DFT results

## ordered InTe₀.₅Se₀.₂₅S₀.₂₅ (space group R3m, no. 160), point defect Al_In (site 1 of 4), 1 in 16
r2SCAN+D3(BJ) results
lattice constant a: 4.129 Å
lattice constant c: 51.07 Å
mean distance from the doped site to its 4 nearest neighbours: 2.652 Å
change in volume per atom: -0.897 %

## La₃Cu₄Al₄ (space group I-43m, no. 217)
DFT-PBEsol results
lattice constant a: 7.591 Å
density: 5.913 g/cm³
mean distance to the nearest neighbour: 2.576 Å
mean distance from Al to its 4 nearest neighbours: 2.516 Å

## Zr₃Au₃Cu₂ (space group P-62m, no. 189)
DFT (r2SCAN) results
lattice constant a: 6.899 Å
lattice constant c: 3.491 Å

## Mg₂Pb₅S₅Se₂ (space group Cm, no. 8), point defect Te_S (site 5 of 5), 1 in 15
DFT (r2SCAN) results
lattice constant a: 7.146 Å
lattice constant b: 4.126 Å
lattice constant c: 24.14 Å
mean distance from the doped site to its 6 nearest neighbours: 3.064 Å
change in volume per atom: 1.843 %

## Ba₂IrO₄ (space group I4/mmm, no. 139), point defect Al_Ir, 1 in 5
DFT (r2SCAN) results
lattice constant a: 3.996 Å
lattice constant c: 13.31 Å
mean distance from the doped site to its 6 nearest neighbours: 1.972 Å
change in volume per atom: -0.988 %

## P₂WO₈, sheet
DFT (r2SCAN) results
lattice constant a: 5.136 Å
height between the outermost atoms: 6.438 Å

## RuPt9Pd2 (space group P4/mmm), Al substituting for Pt (site 1 of 4), 1 in 18
DFT (r2SCAN) results
lattice constant a: 3.892 Å
lattice constant c: 11.86 Å
mean distance from the doped site to its 12 nearest neighbours: 2.718 Å
change in volume per atom: -0.515 %

## chalcopyrite AgGaS2 (space group I-42d), Ni substituting for Ag, 1 in 8
hybrid DFT (HSE06) results
lattice constant a: 5.727 Å
lattice constant c: 10.42 Å
mean distance from the doped site to its 4 nearest neighbours: 2.382 Å
change in volume per atom: -1.885 %

## Y₂BiO₂ (space group I4/mmm, no. 139), point defect Cd_Y, 10% Cd
DFT (r2SCAN) results
lattice constant a: 3.858 Å
lattice constant c: 13.76 Å
mean distance from the doped site to its 4 nearest neighbours: 2.361 Å
change in volume per atom: 1.431 %

## Ca₃YIn₁₂ (space group P4/mmm, no. 123)
DFT (r2SCAN) results
lattice constant a: 4.675 Å
lattice constant c: 18.58 Å

## BaLa₅Sb₆ (space group C2/m, no. 12)
DFT (r2SCAN) results
lattice constant a: 8.142 Å
lattice constant b: 14.10 Å
lattice constant c: 8.111 Å

## TiAgIn (space group C2/m, no. 12)
DFT (r2SCAN) results
lattice constant a: 15.23 Å
lattice constant b: 2.979 Å
lattice constant c: 5.218 Å
density: 7.987 g/cm³
mean distance to the nearest neighbour: 2.847 Å
β of the conventional cell: 108.2 °

## Nb₂TiC₃ (space group C2/m, no. 12)
DFT (r2SCAN) results
lattice constant a: 5.431 Å
lattice constant b: 9.407 Å
lattice constant c: 5.429 Å

## anatase titania, point defect Ge_Ti, 1 in 18
hybrid DFT (HSE06) results
lattice constant a: 3.754 Å
lattice constant c: 9.584 Å
mean distance from the doped site to its 6 nearest neighbours: 1.894 Å
change in volume per atom: -0.375 %

## Sc₈C₄N (space group R-3m, no. 166), point defect P_N, 1 in 4
DFT (r2SCAN) results
lattice constant a: 6.664 Å
lattice constant c: 16.50 Å
mean distance from the doped site to its 6 nearest neighbours: 2.543 Å
change in volume per atom: 2.833 %

## CaTiGeO₅ (space group C2/c, no. 15), point defect Bi_Ge, 1 in 4
DFT (r2SCAN) results
lattice constant a: 6.600 Å
lattice constant b: 9.103 Å
lattice constant c: 7.203 Å
mean distance from the doped site to its 4 nearest neighbours: 2.090 Å
change in volume per atom: 2.359 %

## ordered Cd₀.₇₅Hg₀.₂₅S₀.₅Se₀.₅ (space group R3m, no. 160)
hybrid DFT (HSE06) results
lattice constant a: 4.259 Å
lattice constant c: 41.75 Å
density: 5.774 g/cm³
mean distance to the nearest neighbour: 2.590 Å
shortest distance between two atoms: 2.548 Å

## Sr2Pd3P3 (space group Immm)
DFT (r2SCAN) results
lattice constant a: 4.201 Å
lattice constant b: 4.245 Å
lattice constant c: 34.34 Å
experiment: a = 4.199, b = 4.212, c = 34.227 Å (diffraction, on the paper's own axes)

## α-chromium metal
DFT (r2SCAN) results
lattice constant a: 2.820 Å
experiment: a = 2.885 Å (293 K, X-ray diffraction)

## V13W3 (space group Amm2), Ti substituting for W (next to 12 V and 2 W), 1 in 6
DFT (r2SCAN) results
lattice constant a: 6.053 Å
lattice constant b: 8.500 Å
lattice constant c: 8.570 Å
mean distance from the doped site to its 14 nearest neighbours: 2.801 Å
change in volume per atom: 0.103 %

## CaLa₂Ni₄Ga₂ (space group C2/m, no. 12)
DFT (r2SCAN) results
lattice constant a: 10.29 Å
lattice constant b: 4.168 Å
lattice constant c: 8.194 Å
density: 6.632 g/cm³
mean distance to the nearest neighbour: 2.574 Å
β of the conventional cell: 99.53 °

## Y₃Zn₄Al₇ (space group C2/m, no. 12)
DFT (r2SCAN) results
lattice constant a: 15.80 Å
lattice constant b: 4.176 Å
lattice constant c: 9.792 Å

## CuAlSeS (space group P-4, no. 81)
DFT (r2SCAN) results
lattice constant a: 5.442 Å
lattice constant c: 10.75 Å
density: 4.205 g/cm³
mean distance to the nearest neighbour: 2.324 Å
mean distance from Se to its 4 nearest neighbours: 2.401 Å

## ordered Ga₀.₅Al₀.₅P (space group R-3m, no. 166), point defect Cd_Ga, 1 in 8
DFT (r2SCAN) results
lattice constant a: 3.858 Å
lattice constant c: 39.17 Å
mean distance from the doped site to its 4 nearest neighbours: 2.513 Å
change in volume per atom: 1.291 %